Computed values

We ran HSE06 on Al5AsSb4 [I-4m2] and found that its theoretical minimum direct band gap is 1.576 eV.

When Zn5S4Te [R3m] is calculated with PBEsol, the theoretical minimum direct band gap is 0.173 eV.

When monoclinic TaBiBa₂O₆ (uniaxial [001] strain of -2%) is calculated with PBEsol, the theoretical minimum direct band gap is 2.387 eV. Experiment gives TaBiBa2O6 (R-3) a band gap of 3.2 eV (film, 40 nm, optical absorption).

When tetragonal AgCs₅I₄ [I4/mmm, No. 139] is calculated with GW (G0W0@r2SCAN), the theoretical minimum direct band gap is 3.772 eV.

We ran mTASK on Sr2CAs2ClBr [Cm] (-1.5% uniaxial strain along [010]) and found that its theoretical minimum direct band gap is 2.036 eV.

We ran TPSSh on monoclinic AlGa₂AsS₃ [Cm, No. 8] and found that its theoretical minimum direct band gap is 1.762 eV.

When triclinic LiF₂ [P-1, No. 2] is calculated with r2SCAN50, the theoretical minimum direct band gap is 8.482 eV.

We ran ωB97X on rhombohedral TaLaBa₂O₆ [R-3, No. 148] (uniaxial [1-100] strain of +2.4%, laterally clamped) and found that its theoretical minimum direct band gap is 10.23 eV.

We ran optB88-vdW on cubic RuNbP [F-43m, No. 216] and found that its theoretical minimum direct band gap is 1.494 eV.

We ran M11 on Pb3GeO6 [R-3] (on the lattice of Pb3SnO6) and found that its theoretical minimum direct band gap is 5.646 eV.

When monoclinic LuY₃Ba₄O₁₀ [Cm, No. 8] is calculated with EV93, the theoretical minimum direct band gap is 3.338 eV.

When Ti2N2O [I4/mmm] (on the lattice of Zr2N2O) is calculated with HSE06, the theoretical minimum direct band gap is 2.151 eV.